DFT results

- monoclinic ordered Ba0.2Ca0.8Te0.6Se0.4 (space group Cm, monoclinic), +1.2% (010) biaxial strain: PBEsol calculated band gap E_g 1.4 eV
- orthorhombic carbon disulfide (CS2) (space group Cmce, orthorhombic), +4.5% (010) biaxial strain: LDA (remark: doubtful: it relaxed to a cell whose proportions differ from the given one's by over 8%) average in-plane stress (tensile positive) 0.488 GPa
- rhombohedral CrBiF6 (space group R-3, rhombohedral): PBEsol+DMFT maximum dynamically screened moment of a d shell in the paramagnetic state 2.939 μB, max. d-shell μ_inst 3.022 μB
- BeCdGe2As4 (space group I-42m): PET-MAD-S 1.6 (machine-learned potential) formation energy -0.2 eV per atom
- rhombohedral Ag6Ni (space group R-3m, rhombohedral): r2SCAN lattice parameter along the a axis 4.527 Å, lattice parameter c 19.41 Å, mass per unit volume 10.21 g/cm^3, mean nearest-neighbor separation 2.706 Å
- monoclinic CoTaScSi2 (space group C2/m, monoclinic): r2SCAN mean atomic volume 15 Å³/atom
- orthorhombic Au2RbPSe4 (space group I222, orthorhombic), +0.75% (001) biaxial strain: PBEsol calculated E_g (direct) 0.823 eV
- tetragonal SnCo2Ti (space group P4/mmm, tetragonal): PBEsol+SOC total magnetic moment per atom 0.4 μB/atom [experiment: SnCo2Ti (Fm-3m): saturation moment per atom = 0.5275 μB]
- tetragonal AlNi12As3 (space group P4/mmm, tetragonal): HSE06 calculated band gap E_g 0.0 eV
- hexagonal dicobalt silicide (Co2Si) (space group P6_3/mmc, hexagonal): r2SCAN mean atomic volume 10 Å³/atom [experiment: Co2Si (Pnma): volume = 10.89 Å³/atom (diffraction)]
- MnZn6 (space group Cmmm): r2SCAN D(E) averaged from about 0.4 eV below to about 0.4 eV above E_F 0.365 states/eV per atom, spin polarisation near the Fermi level -36.93 %, maximum site-projected spin moment 3.298 μB
- tetragonal ZnSnSe2 (space group I-42d, tetragonal): r2SCAN (remark: doubtful: it relaxed to a cell whose proportions differ from the given one's by over 8%) orientationally averaged effective hole mass (harmonic average) 0.753 m₀
- monoclinic H4MnO2Cl2 (space group C2/m, monoclinic), +3% strain along [001], no Poisson relaxation: PBEsol (remark: not the ground state) total magnetic moment per atom 0.6 μB/atom
- rhombohedral Sn3Bi2Sb6 (space group R3m, rhombohedral): PBEsol mean atomic volume 30 Å³/atom
- tetragonal ordered Zr0.5Ti0.5Pd (space group P4/mmm, tetragonal), -1% (001) biaxial strain: r2SCAN perpendicular strain ε_⊥ along the (001) normal 1.077 %
- monoclinic ordered BeGeP1.5Sb0.5 (space group C2, monoclinic): r2SCAN formation energy -0.2 eV per atom
- orthorhombic FeTi3O6 (space group Cmc2_1, orthorhombic): LAK (remark: doubtful: it includes the strain energy of another functional's geometry) formation energy -2.8 eV per atom
- tetragonal Ga2InY2P5 (space group I4mm, tetragonal): MACE-MPA-0 (machine-learned potential) min. optical phonon freq. at Γ (imag. as negative) -155.0 1/cm
- C31H19N3 (space group Cc), -1.5% biaxial strain in the (001) plane, other dimensions held: CAM-B3LYP calculated band gap E_g 6.0 eV
- monoclinic V2SnS2Se4 (space group C2/m, monoclinic): vdW-DF3-opt1 D(E) averaged from about 0.2 eV below to about 0.2 eV above E_F 0.501 states/eV per atom
- rhombohedral V2NbTaPbO11 (space group R3m, rhombohedral), +1% (0001) biaxial strain: r2SCAN lattice parameter along the a axis 5.622 Å, lattice parameter c 27.01 Å, mass per unit volume 5.114 g/cm^3, mean nearest-neighbor separation 1.810 Å, distance from tantalum to the closest atom in its first coordination shell 1.939 Å, maximum distance from Ta to its first-shell neighbors 2.015 Å
- rhombohedral ordered In0.875Ga0.125P0.625Sb0.375 (space group R3m, rhombohedral), -0.75% (0001) biaxial strain: PBEsol strain-induced change in total energy 1.158 meV per atom, average in-plane stress (tensile positive) -0.892 GPa
- tetragonal Fe5Ge7 (space group I4mm, tetragonal): MACE-MPA-0 (machine-learned potential) G_VRH 53.45 GPa, modulus of elasticity (Hill average) 135.1 GPa, C11 171.2 GPa, C12 88.84 GPa, C13 51.95 GPa, C33 142.5 GPa
- bcc strontium: PBEsol+D3(BJ) C44 17.26 GPa, polycrystalline Poisson's ratio ν (Hill average) 0.250 [experiment: Sr (fcc, Fm-3m): Poisson's ratio = 0.28 (polycrystal, derived from measured elastic moduli)]